Calculated properties

HSE06@PBE predicts that KNaH₂ in P4/mmm, No. 123 has a computed band gap of 3.46 eV.
HSE06@PBE predicts that Li₂TaNbO₆ in R3̄, No. 148 has a computed band gap of 4.72 eV.
DFT (PBEsol) predicts that magnesium orthosilicate (Mg₂SiO₄) in P3̄m1, No. 164 (initial space group P3̄m1) has a computed band gap of 4.68 eV. When Mg2SiO4 (Pnma) is measured, the optical gap is 8.4 eV (optical absorption and reflectivity).
PBE+D3(BJ) predicts that InGaN₂ in P4̄m2, No. 115 (+2% strain along the [100] axis, no transverse cell relaxation) (remark: doubtful: the gap is so narrow that the bands may be crossed or inverted) has a computed band gap of 0.09 eV. Experiment gives In0.5Ga0.5N (alloy, wurtzite, P63mc) a band gap of 1.75 eV (film, 295 K, optical absorption).
HSE06 hybrid DFT gives ScAlN₂ in P3m1, No. 156 a computed band gap of 4.41 eV.
PBE+D3 gives Ga₂SeS in P6₃mc, No. 186 a computed band gap of 1.01 eV.
vdW-DF-C09 gives Mn3Ni3Sn2 in Amm2 (+2.4% biaxial strain in the (001) plane) a computed band gap of 0.00 eV.
HSE06 hybrid DFT gives AlSb in Immm a computed band gap of 0.00 eV. When AlSb (F-43m) is measured, the band gap is 1.65 eV (indirect).
DFT (PBEsol) predicts that Hf₃NbN₄ in Cmmm, No. 65 has a computed band gap of 0.00 eV.
DFT-LDA predicts that HfSi₄C₃Ge₂ in I4̄m2, No. 119 has a computed band gap of 0.00 eV.
RPBE+SOC predicts that ScInN₂ in P4/mmm, No. 123 (+1% [001] uniaxial strain) has a computed band gap of 0.24 eV.
GLLB-SC predicts that sodium metaphosphate (NaPO₃) in R3̄c, No. 167 (under biaxial strain of +1.5% in the (0001) plane) has a computed band gap of 7.15 eV.